Simulation summary

When ScInN2 (space group R3m) (+0.8% biaxial strain in the (0001) plane) is calculated with DFT (LDA), the theoretical smallest direct gap is 1.438 eV.

We ran HSEsol on O3-NaScO2 and found that its theoretical smallest direct gap is 6.558 eV.

When zinc-blende InP (space group F-43m) is calculated with hybrid DFT (HSE06), the theoretical smallest direct gap is 1.321 eV. Measurements on it find a band gap of 1.35 eV (300 K).

When 3C-SiC (space group F-43m) (+2% uniaxial strain along [001]) is calculated with HSE06@PBE, the theoretical smallest direct gap is 5.721 eV. Experiment gives unstrained SiC (3C, F-43m) a smallest direct gap of 6.0 eV (298 K).

When 3R-AgInO2 (+1.5% biaxial strain in the (0001) plane) is calculated with HSE06@PBE, the theoretical smallest direct gap is 2.549 eV. Measurements on unstrained AgInO2 (3-layer polytype, R-3m) find a smallest direct gap of 3.0 eV (powder, diffuse reflectance).

We ran GW (G0W0 from PBE) on Mg3Sb2 (space group P-3m1) (-1% uniaxial strain along [11-20]) and found that its theoretical smallest direct gap is 1.722 eV.

We ran GLLB-SC on ilmenite-type CdGeO3 (on the lattice of CdTiO3) and found that its theoretical smallest direct gap is 3.207 eV.

When delafossite CuAlO2 (space group R-3m, #166) (+1.5% uniaxial strain along [11-20]) is calculated with AM05, the theoretical smallest direct gap is 2.518 eV.

We ran GW (G0W0 from PBE) on B3AlN4 (space group P3m1, #156) and found that its theoretical smallest direct gap is 6.647 eV.

We ran DFT (r2SCAN) on cristobalite-type BAsO4 (+1.5% biaxial strain in the (001) plane, other dimensions held) and found that its theoretical smallest direct gap is 5.761 eV.

We ran DFT (LDA) on zinc-blende ZnSe (at 2 GPa) and found that its theoretical smallest direct gap is 1.401 eV. As measured, ZnSe (F-43m) at ambient pressure has a band gap of 2.8 eV (bulk).

We ran HSE06@PBE on vacancy-ordered double perovskite Cs2TeCl6 and found that its theoretical smallest direct gap is 3.671 eV.

We ran DFT-PBEsol on Au2S (space group Pn-3m) and found that its theoretical smallest direct gap is 1.940 eV.

We ran DFT (LDA) on KAlSi (space group F-43m, #216) and found that its theoretical smallest direct gap is 0.179 eV.

We ran PBE+D3 on LiBC (space group P63/mmc) (at 3 GPa) and found that its theoretical smallest direct gap is 1.342 eV.

When InAlPSb (space group P3m1, #156) is calculated with DFT-PBEsol (remark: doubtful: the gap is so narrow that the bands may be crossed or inverted), the theoretical smallest direct gap is 0.036 eV.